Calculated properties

With DFT-PBEsol, we obtain for trigonal HfZrNbN3 (No. 164) (biaxial ε∥ = -3%, (0001) plane) a cell volume per atom of 10.8 Å3/atom.
With SevenNet-0 (machine-learned potential), we obtain for tetragonal CaSnO2S (No. 123) a cell volume per atom of 16.7 Å3/atom.
With DFT-PBE, we obtain for ScIn3N4 (Pm-3m) (+1.2% uniaxial strain along [111]) a cell volume per atom of 12.8 Å3/atom.
Calculations on trigonal TiMoN2 (No. 164) with RPBE yield a cell volume per atom of 10.1 Å3/atom.
With PET-OMAD-S (machine-learned potential), we obtain for rhombohedral InGaAl2P4 (No. 160) a cell volume per atom of 21.5 Å3/atom.
Calculations on orthorhombic Ga2SiO5 (No. 62) with SevenNet-0 (machine-learned potential) yield a cell volume per atom of 11.7 Å3/atom.
With PET-OMat-S (machine-learned potential), we obtain for SnWO5 (Pm) a cell volume per atom of 14.2 Å3/atom.
With WC, we obtain for tetragonal K2SbBiO6 (No. 123) (pressurized to 4 GPa) a cell volume per atom of 14.0 Å3/atom.
Calculations on orthorhombic InAg3O2 (No. 64) (biaxial ε∥ = -0.5%, (100) plane) with PET-OMat-S (machine-learned potential) (remark: doubtful: it relaxed to a cell whose proportions differ from the given one's by over 8%) yield a cell volume per atom of 20.1 Å3/atom.
Calculations on Mg3CdZn4O8 (Pm) (at 3 GPa) with DFT-PBE yield a cell volume per atom of 12.5 Å3/atom.
Calculations on BaSrRu2O6 (Imm2) with DFT-PBE yield a cell volume per atom of 12.8 Å3/atom.
Calculations on zinc-blende Si0.5Ge0.5 (biaxial ε∥ = -0.75%, (001) plane) with PET-MAD-S 1.6 (machine-learned potential) yield a cell volume per atom of 21.2 Å3/atom.
Calculations on rhombohedral GaAlAsSb (No. 160) (biaxial ε∥ = +1.5%, (0001) plane) with PET-MAD-S 1.6 (machine-learned potential) yield a cell volume per atom of 26.4 Å3/atom.
With DFT (LDA), we obtain for trigonal YIn2N3 (No. 164) a cell volume per atom of 12.8 Å3/atom.
With DFT-PBE, we obtain for trigonal SrCaCu2Sb2 (No. 164) ([0001] axis strained uniaxially by +1%) a cell volume per atom of 25.3 Å3/atom.
With DFT-PBEsol, we obtain for 24R-carborundum (biaxial ε∥ = +0.75%, (0001) plane) a cell volume per atom of 10.5 Å3/atom. Measurements on unstrained SiC (24-layer polytype, R3m) find a volume of 10.37 Å³/atom (diffraction).
With DFT-PBEsol, we obtain for trigonal In2GaP2Sb (No. 156) a cell volume per atom of 26.4 Å3/atom.
With DFT-PBEsol, we obtain for monoclinic InGa3N2As2 (No. 6) (biaxial ε∥ = +0.75%, (001) plane) a cell volume per atom of 17.5 Å3/atom.
With DFT-r2SCAN, we obtain for cubic K2PbClF6 (No. 225) a cell volume per atom of 21.3 Å3/atom.
With DFT-PBEsol, we obtain for rhombohedral GeSe (R3m) a cell volume per atom of 21.9 Å3/atom. Experiment gives GeSe (Pnma) a volume of 22.57 Å³/atom (diffraction).
With DFT (LDA), we obtain for hexagonal cadmium(II) telluride (No. 194) a cell volume per atom of 31.9 Å3/atom. In the lab, CdTe (F-43m) shows a volume of 34.01 Å³/atom (diffraction).
With EAM (force field), we obtain for cubic cobalt metal (No. 227) a cell volume per atom of 11.8 Å3/atom. Measurements on Co (Fm-3m) find a volume of 11.13 Å³/atom (291 K, diffraction).
Calculations on trigonal CaTiMoO6 (No. 149) with DFT-PBEsol yield a cell volume per atom of 12.5 Å3/atom.
With MACE-MPA-0 (machine-learned potential), we obtain for monoclinic ordered Co2Si0.75Ge0.25 (No. 6) ([010] axis strained uniaxially by -3%) a cell volume per atom of 10.8 Å3/atom.